Computed values

## ordered Zr0.5Ti0.5O2 in Cmmm, no. 65, (001)-plane biaxial strain: +1%, cell clamped out of plane
DFT (PBEsol) results
remark: doubtful: the result may have an error that comes from the set-up or the analysis
electron band mass: 0.97 m₀

## ordered ZnS0.25Se0.75 in Cm, no. 8
DFT-LDA results
calculated VBM–CBM gap: 1.36 eV

## Bi3SbSe3Te3, sheet
HSE06 hybrid DFT results
calculated VBM–CBM gap: 0.91 eV

## MoNbWC3 in P3m1
r2SCAN meta-GGA results
mass density: 10.59 g/cm3
avg. NN distance rNN: 2.182 Å
lattice parameter a: 3.108 Å
c: 7.660 Å
average distance from the Mo site to its 6 nearest neighbors: 2.202 Å

## InTe, 2D sheet, using the InSe cell parameters
DFT (PBE) results
remark: without LO-TO splitting
highest phonon wavenumber at q = 0 (without LO–TO splitting): 212 cm⁻¹

## Mo3S8Sn in P-6m2, no. 187
r2SCAN+D3(BJ) results
volume: 18.9 Å³/atom

## MoO5Sn in Amm2, no. 38
r2SCAN+D3(BJ) results
remark: doubtful
mean density of states in a window of roughly ±0.2 eV centred on EF: 0.110 states/eV per atom

## BiMnSn in Fmmm, no. 69, (010) plane strained biaxially by -1.5%
WC results
mean density of states in a window of roughly ±0.2 eV centred on EF: 0.611 states/eV per atom
degree of spin polarisation around EF: -15.43 %
largest local magnetic moment (spin contribution): 3.156 Bohr magnetons

## BiNa6P in P-6m2, no. 187
DFT (PBEsol) results
lowest ω_opt(Γ) (< 0 if imaginary): 53.70 cm⁻¹

## 21R-CSi, (0001) plane strained biaxially by +1.6%
GFN1-xTB (tight binding) results
hole effective mass mh* harmonically averaged over directions: 0.748 m₀
lab value: CSi (6H, P63mc): hole mass = 1 m_e (p-type, Hall measurements)

## HfO8Ru2Ti in P2/m, no. 10, +2.4% uniaxial deformation along [100], cell otherwise fixed
DFT (PBEsol) results
remark: doubtful: the average over energy may be far from the value at the Fermi level itself, and can even change the other way
mean density of states in a window of roughly ±0.4 eV centred on EF: 0.654 states/eV per atom

## GaAlP2 in P3m1
revPBE results
lowest ω_opt(Γ) (< 0 if imaginary): 92.93 cm⁻¹
⟨ε∞⟩: 9.164
directionally averaged long-wavelength refractive index: 3.027

## BiClTe in P6_3mc, no. 186, (0001) plane strained biaxially by +1.5%
PBE+D3(BJ) results
strain-induced change in total energy: 2.199 meV atom⁻¹
average of the two in-plane principal stresses (tension taken as positive): 0.743 GPa

## AlB2N3 in Cm, -1% uniaxial strain along [001]
HSE06@PBE results
calculated Eg^dir: 4.577 eV

## CGe in P6_3/mmc, no. 194, at a pressure of 0.5 GPa
PBE0 results
calculated VBM–CBM gap: 1.65 eV

## Ta2O5 in Pmmn, +0.5% biaxial strain in the (100) plane
DFT (PBEsol) results
volume: 13.9 Å³/atom
lab value: unstrained Ta2O5 (Pmmm): volume = 12.73 Å³/atom (diffraction)

## Al3BN4 in P-43m, no. 215, (001) plane strained biaxially by +3.6%
r2SCAN meta-GGA results
hole effective mass mh* harmonically averaged over directions: 0.748 m₀
strain-induced change in total energy: 25.85 meV atom⁻¹
average of the two in-plane principal stresses (tension taken as positive): 11.95 GPa

## ordered Mg0.5Zn0.5O in R3m, no. 160
MACE-MPA-0+D3(BJ) (machine-learned potential) results
E_form: -2.20 eV per atom

## berthierite (FeS4Sb2), at a pressure of 4 GPa
PET-OMAD-S (machine-learned potential) results
volume: 17.9 Å³/atom
lab value: FeS4Sb2 (Pnma) at ambient pressure: volume = 21.77 Å³/atom (diffraction)

## MgO in P4_2/mnm, no. 136, using the ZnO cell parameters
BLYP results
lowest ω_opt(Γ) (< 0 if imaginary): 119.9 cm⁻¹

## Al5Ga2N7 in R3m, no. 160
PET-OMat-S (machine-learned potential) results
C44: 102.6 GPa
Poisson's ratio (Hill): 0.235
Vickers hardness predicted by an empirical model: 17.88 GPa
polycrystalline longitudinal sound velocity: 9.215 km s⁻¹
S-wave velocity of the polycrystalline material: 5.421 km s⁻¹
Debye temperature from elastic constants: 805.2 K

## ordered In0.5Al0.5P in R3m, no. 160, +1.2% [11-20] uniaxial strain
SevenNet-l3i5 (machine-learned potential) results
volume: 23.7 Å³/atom

## ordered Ga0.25Al0.75As in P2/m, no. 10, (100) plane strained biaxially by -1%
PBE+D3 results
mean density of states in a window of roughly ±0.2 eV centred on EF: 0.325 states/eV per atom

## Ba2O6TiZr in Fm-3m, no. 225
DFT (PBEsol) results
lowest ω_opt(Γ) (< 0 if imaginary): 119.1 cm⁻¹
⟨ε∞⟩: 5.700
directionally averaged long-wavelength refractive index: 2.387
birefringence Δn (ne − no): 0.000

## AsGaInN in I2_12_12_1, no. 24
HSEsol results
remark: doubtful: the step to a band edge, which was taken from another method's bands, may not hold here
calculated VBM–CBM gap: 0.00 eV

## AlN in P6_3/mmc, no. 194
PBE+D3(BJ) results
bulk modulus B: 248 GPa
lab value: AlN (P63mc): bulk modulus = 200 GPa

## CdSe6Zn5 in P3m1, no. 156
Stillinger-Weber (force field) results
volume: 23.5 Å³/atom

## HfO6Pb2Zr in P4/mmm, no. 123, using the Pb2ZrTiO6 cell parameters
DFT (PBE) results
calculated VBM–CBM gap: 2.44 eV

## Br2ITl3 in P-6m2, no. 187, -0.5% [0001] uniaxial strain
DFT (PBEsol) results
static dielectric constant: 17.5

## ferroelectric LiO3Ta in R3c, no. 161
SevenNet-l3i5+D3(BJ) (machine-learned potential) results
E_form: -2.76 eV per atom
lab value: formation enthalpy = -1416 kJ/mol (rhombohedral, powder, 298 K, oxide melt solution calorimetry with thermochemical cycle)

## alpha-Zr, +1% [11-20] uniaxial strain
PET-OMat-S (machine-learned potential) results
volume: 23.5 Å³/atom
lab value: unstrained Zr (P63/mmc): volume = 23.28 Å³/atom (diffraction)

## GaNW3 in Pm-3m, no. 221
PET-OMat-S (machine-learned potential) results
volume: 14.0 Å³/atom